Simulation summary

- PbSnSe2 (R-3m): DFT (PBE) (remark: without LO-TO splitting) highest zone-center phonon frequency 137 cm⁻¹
- wurtzite MgO (P63mc), on the lattice of ZnO: PBE0@PBE calculated smallest direct gap 6.005 eV [experimental value: unstrained MgO (NaCl type, Fm-3m): band gap = 8.0 eV]
- monoclinic Cu2InO4Sc (No. 10): DFT (PBE) (remark: without LO-TO splitting) highest zone-center phonon frequency 643 cm⁻¹
- orthorhombic ordered Zn0.5Hg0.5S0.5Te0.5 (No. 25), +3% shear deformation between [100] and [001]: PET-OMat-S+D3(BJ) (machine-learned potential) (remark: without LO-TO splitting) highest zone-center phonon frequency 245 cm⁻¹
- orthorhombic ordered PbZr0.5Ti0.5O3 (No. 25), ε_biax = +1% in the (001) plane, all other strains zero: DFT (PBE) energy relative to the unstrained cell 2.410 meV/atom, mean in-plane stress, positive in tension 2.635 GPa
- orthorhombic ordered TlCl0.5I0.5 (No. 38): HSE06@PBE calculated band gap 2.05 eV
- WP2 (Cmc21), +2.4% shear strain between [010] and [001]: DFT (PBEsol) mean distance to the nearest neighbour 2.265 Å, shortest distance from W to its first shell of neighbours 2.460 Å, longest distance from W to its first shell of neighbours 2.503 Å
- orthorhombic InN6Sc5 (No. 65), +1% isotropic strain within the (100) plane: DFT (PBE) mean electron effective mass 0.28 electron masses
- rhombohedral ordered AlP0.5Sb0.5 (No. 160), at 6 GPa: PET-OMat-S (machine-learned potential) (remark: without LO-TO splitting) highest zone-center phonon frequency 445 cm⁻¹
- germanium(IV) selenide, two-dimensional crystal, strained +1.6% along both in-plane axes: DFT (PBEsol) mean distance to the nearest neighbour 2.569 Å, height between the outermost atoms 2.993 Å, shortest distance from Se to its first shell of neighbours 2.569 Å, longest distance from Se to its first shell of neighbours 2.569 Å
- ordered WS1.5Se0.5, two-dimensional crystal: DFT-LDA (remark: doubtful) electron affinity 3.71 eV
- YNiC2 (Amm2): PET-OMat-S (machine-learned potential) volume 12.2 Å³ per atom
- hexagonal H7Mg3Re (No. 194): DFT (PBE) formation energy -0.22 eV per atom
- CaMn2O4 (C2/c): revPBE calculated band gap 1.62 eV
- β-LiPb (Pm-3m), -3.6% uniaxial strain along [110], other dimensions held: DFT (PBEsol) mean distance to the nearest neighbour 2.963 Å, shortest distance from Li to its first shell of neighbours 2.963 Å, longest distance from Li to its first shell of neighbours 3.035 Å
- tetragonal ordered Zr0.5Ti0.5S2 (No. 115): SevenNet-0 (machine-learned potential) (remark: doubtful) volume 19.2 Å³ per atom
- monoclinic Al2N5Sc2Y (No. 8): PET-OMAD-S+D3(BJ) (machine-learned potential) formation energy -1.73 eV per atom
- tetragonal ordered HgSe0.5Te0.5 (No. 115), uniaxial strain ∥ [001]: -4.5%, transverse dimensions constant: AM05 energy relative to the unstrained cell 11.38 meV/atom, uniaxial stress, positive in tension -2.523 GPa
- WO3 (Pm-3m), -1.6% uniaxial strain along [001]: DFT-LDA volume 13.4 Å³ per atom [experimental value: unstrained WO3 (P21/c): volume = 13.24 Å³/atom (diffraction)]
- SrCaTi2O6 (I-42m): DFT (PBEsol) (remark: doubtful) hole mass (harmonic mean over directions) 1.871 m_e
- trigonal BiFInN (No. 156), fixed AuBiNF cell: PBE+D3(BJ) calculated band gap 0.00 eV
- orthorhombic ordered NiGe0.5Si0.5 (No. 26): DFT-LDA density of states within about 0.2 eV of the Fermi level 0.272 states/eV per atom
- GeBi3SbTe7 (P3m1): r2SCAN meta-GGA calculated smallest direct gap 0.523 eV
- trigonal CHfMo (No. 156): DFT (PBE) formation energy -0.45 eV per atom